Calculated properties

| crystal | symmetry | system | experiment | functional | remark | result |
|---|---|---|---|---|---|---|
| CHf2N | Pmma, orthorhombic | using the Nb2CN cell parameters | - | rev-vdW-DF2 | - | N(E) within ~0.2 eV of E_F 0.275 states/eV per atom |
| GaIn3Se6 | R3, rhombohedral | - | - | r2SCAN+D3(BJ)-ATM | - | N(E) within ~0.2 eV of E_F 0.119 states/eV per atom |
| WCo2GeSi2 | P4mm | - | - | r²SCAN | - | N(E) within ~0.2 eV of E_F 0.596 states/eV per atom |
| Cd4S2SeTe | C2/m, monoclinic | - | - | r²SCAN | - | N(E) within ~0.2 eV of E_F 0.116 states/eV per atom |
| IrSnSr | P4/nmm, tetragonal | - | - | r2SCAN+SOC | - | N(E) within ~0.2 eV of E_F 0.542 states/eV per atom |
| Au3Zn | Cmmm, orthorhombic | using the Au3Ag cell parameters | - | GGA-PBEsol | - | N(E) within ~0.2 eV of E_F 0.280 states/eV per atom; orientationally averaged unscreened plasma frequency 7.439 eV; direction-averaged resistivity scaling figure of merit (ρ_0λ) 9.849 10⁻¹⁶ Ω m² |
| copper(I) selenide (Cu2Se) | C2/m, monoclinic | - | - | PBEsol+D3(BJ) | - | N(E) within ~0.2 eV of E_F 0.149 states/eV per atom |
| PS4Zn2 | I-42m, tetragonal | - | - | r²SCAN | - | N(E) within ~0.2 eV of E_F 0.470 states/eV per atom |
| CCu2Ru2Y | P4/mmm, tetragonal | using the YRu2Zn2C cell parameters | - | optPBE-vdW | - | N(E) within ~0.2 eV of E_F 0.826 states/eV per atom |
| AuF6Sc | R-3, rhombohedral | - | - | GGA-PBEsol | doubtful | N(E) within ~0.2 eV of E_F 1.013 states/eV per atom |
| Cu4Ti3 | I4/mmm, tetragonal | -1% [001] uniaxial strain | unstrained Cu4Ti3 (I4/mmm): ordered moment 0.17 μB (single crystal, for Ti, 5 K, single-crystal neutron diffraction) | PBEsol+SOC | - | N(E) within ~0.2 eV of E_F 0.539 states/eV per atom; maximum site-projected spin moment 0.252 μ_B; maximum on-site orbital magnetic moment (absolute value) 0.003 μ_B |
| dihafnium silicide (Hf2Si) | I4/mcm, tetragonal | -1% [110] uniaxial strain | - | r²SCAN | - | N(E) within ~0.2 eV of E_F 0.354 states/eV per atom; energy difference ΔE with respect to the unstrained lattice 1.454 meV/atom; tension-positive uniaxial stress -2.479 GPa |
| Cu2TiZr | P4mm, tetragonal | using the HfZrCu2 cell parameters | - | LDA | - | N(E) within ~0.2 eV of E_F 0.664 states/eV per atom; ⟨v_F⟩ 3.962 10⁵ m/s |
| platinum silicide (PtSi) | P4/nmm, tetragonal | - | - | GGA-PBEsol | - | N(E) within ~0.2 eV of E_F 0.131 states/eV per atom |
| AlBInSb3 | Cm, monoclinic | - | - | LDA | - | N(E) within ~0.2 eV of E_F 0.037 states/eV per atom |
| fluorite-type In2Pt | - | +0.75% [110] uniaxial strain | - | r²SCAN | - | N(E) within ~0.2 eV of E_F 0.363 states/eV per atom; ⟨v_F⟩ 11.89 10⁵ m/s; energy difference ΔE with respect to the unstrained lattice 0.370 meV/atom; tension-positive uniaxial stress 0.703 GPa |
| Al2Ga3La | P-3m1, trigonal | - | - | LDA+SOC | - | N(E) within ~0.2 eV of E_F 0.329 states/eV per atom |
| Cu2MoZr3 | P4/mmm, tetragonal | - | - | LDA | - | N(E) within ~0.2 eV of E_F 1.112 states/eV per atom |
| CuHfPt2 | P4/mmm, tetragonal | - | - | GAM | - | N(E) within ~0.2 eV of E_F 0.629 states/eV per atom; ⟨v_F⟩ 3.592 10⁵ m/s |
| PdRh2Zr | P4/mmm, tetragonal | using the TiRh2Pd cell parameters | - | WC | - | N(E) within ~0.2 eV of E_F 0.804 states/eV per atom; ⟨v_F⟩ 4.236 10⁵ m/s |
| PtSSe3Ti | Pm, monoclinic | +0.75% biaxial strain parallel to (100) | - | LDA | - | N(E) within ~0.2 eV of E_F 0.091 states/eV per atom |
| diniobium carbide (Nb2C) | P-3m1, trigonal | +2.4% biaxial strain parallel to (10-10) | - | HSE | - | N(E) within ~0.2 eV of E_F 0.207 states/eV per atom; ⟨v_F⟩ 3.719 10⁵ m/s; energy difference ΔE with respect to the unstrained lattice 18.79 meV/atom; average in-plane normal stress (+ tensile, − compressive) 9.875 GPa |
| GaW | Cmcm, orthorhombic | - | - | r²SCAN | - | N(E) within ~0.2 eV of E_F 0.586 states/eV per atom; ⟨v_F⟩ 4.973 10⁵ m/s |
| AlGaRu2 | P4/mmm, tetragonal | - | - | LDA (VWN) | - | N(E) within ~0.2 eV of E_F 0.823 states/eV per atom; ⟨v_F⟩ 4.737 10⁵ m/s |